First-principles data

YPd2Sn [Fm-3m], at 7.5 GPa by PBEsol -> lowest optical phonon at the zone centre (negative if imaginary) 84.62 cm⁻¹, electron-phonon coupling constant λ 0.988, electrons' mean free path at 300 K 2.745 nm [experiment: YPd2Sn (Fm-3m) at ambient pressure: electron–phonon coupling constant 0.7 (polycrystal, by McMillan's formula, inverted McMillan formula from Tc and the Debye temperature)]